Formula & Symmetry & Case & Method & Computed minimum vertical band gap [eV] & experiment \\
\hline
hexagonal ZnTe & P6$_{3}$mc & (10$\bar{1}$0) facet, thickness t = 11.1 Å & PBE0@PBE & 3.269 & ZnTe (P63mc): band gap 2.3 eV (nanostructure, micro-photoluminescence of single nanowires at room temperature) \\
ordered AlAs$_{0.8}$Sb$_{0.2}$ & I$\bar{4}$m2 & (100) facet, thickness t = 4.1 Å & HSE06 & 2.154 & - \\
Hf$_{3}$SSe$_{5}$ & Cm & two-dimensional crystal, 2L & PBE+D3(BJ) & 0.654 & - \\
CdSnS2 & R3m & - & HSE06@PBE & 0.610 & - \\
GaAlB2N4 & Cm & (010) surface, 4.2 Å film & PBE & 1.542 & - \\
Fe$_{2}$SbAsS$_{2}$ & P$\bar{1}$ & - & PBEsol & 0.652 & - \\
CaF$_{2}$ (calcium fluoride) & - & (111)-oriented film, about 13 Å thick, with bromine in place of the outermost fluorine & r²SCAN & 4.715 & - \\
SnGeO4 & I-4m2 & (100) surface, 3.9 Å film & PBEsol & 2.352 & - \\
ordered Hf$_{0.5}$Zr$_{0.5}$O$_{2}$ & P2$_{1}$ & (001) facet, thickness t = 5.3 Å & HSE06@PBE & 3.735 & - \\
ordered Cd$_{0.5}$Hg$_{0.5}$Se$_{0.5}$Te$_{0.5}$ & P3m1 & (11$\bar{2}$0) facet, thickness t = 8.8 Å & LDA & 0.979 & - \\
SrI2 & Pnma & (100) surface, 18.9 Å film & HSE06@PBE & 4.748 & - \\
Bi$_{3}$SbTe$_{6}$ & Cm & two-dimensional crystal, 2L & HSE06 & 0.823 & - \\
zinc-blende BP & F-43m & (110) surface, 12.8 Å film & HSE06 & 2.348 & BP (F-43m): smallest direct gap 4.25 eV (film, photo- and electroreflectance) \\
Mg$_{2}$ZnO$_{3}$ (magnesium zinc oxide) & I4/mmm & (001) facet, thickness t = 19.0 Å & LDA & 3.165 & - \\
ordered Si$_{0.5}$Ge$_{0.5}$ & P3m1 & (11$\bar{2}$0) facet, 7.9 Å film with H-terminated surfaces & PBEsol0 & 2.466 & - \\
Y2O3 & R-3c & (0001) surface, 10.1 Å film & HSE06@PBE & 3.933 & bulk Y2O3 (Ia-3): band gap 5.5 eV \\
ordered Sb$_{2}$Se$_{0.5}$Te$_{2.5}$ & Cm & two-dimensional crystal, 1-layer & RPBE+D3(BJ) & 0.869 & - \\
MoSSe & Cm & two-dimensional crystal, 4L & PBE+D3(BJ) & 1.300 & - \\
antifluorite Li$_{2}$Te & Fm$\bar{3}$m & (111) facet, thickness t = 3.7 Å & PBE+D3(BJ)+SOC & 2.822 & - \\
Al2AsSb & P3m1 & (11-20) surface, 6.3 Å film & PBEsol & 0.861 & - \\
ordered Sn$_{0.5}$Ge$_{0.5}$Se$_{0.5}$Te$_{0.5}$ & R3m & (11$\bar{2}$0) facet, thickness t = 8.4 Å & HSE06@PBE & 1.354 & - \\
RbAsF6 & R-3 & - & HSE03 & 7.040 & - \\
BiSb3Se2Te4 & Pm & sheet, 1 layer & HSE06@PBE & 1.384 & - \\
ordered W$_{0.5}$Mo$_{0.5}$O$_{3}$ & Pm & two-dimensional crystal, 2L & optB86b-vdW & 1.716 & - \\
InTaS$_{2}$Se$_{2}$ & Pm & two-dimensional crystal, 2L & HSE06 & 0.632 & - \\
4H-SnSe$_{2}$ & - & - & HSE06 & 1.164 & SnSe2 (phase not stated): smallest direct gap 1.97 eV (single crystal, 77 K, allowed direct transitions, n-type, optical absorption) \\
CaPbF$_{4}$ (calcium lead fluoride) & P2$_{1}$/m & (010) facet, thickness t = 5.6 Å & HSE06@PBE & 6.063 & - \\
half-Heusler TiCoSb & - & - & r²SCAN & 1.913 & - \\
Bi2Te3 & R-3m & sheet, 1 layer & r2SCAN+D3(BJ) & 1.484 & bulk Bi2Te3 (R-3m): smallest direct gap 0.18 eV \\
zinc-blende TiC & F-43m & - & HSE06 & 1.097 & - \\
CdAs & Pbca & (010) surface, 7.8 Å film & HSE06 & 1.319 & - \\
BiSbSeTe$_{2}$ & C2/m & two-dimensional crystal, 2L & PBE0@PBE & 1.226 & - \\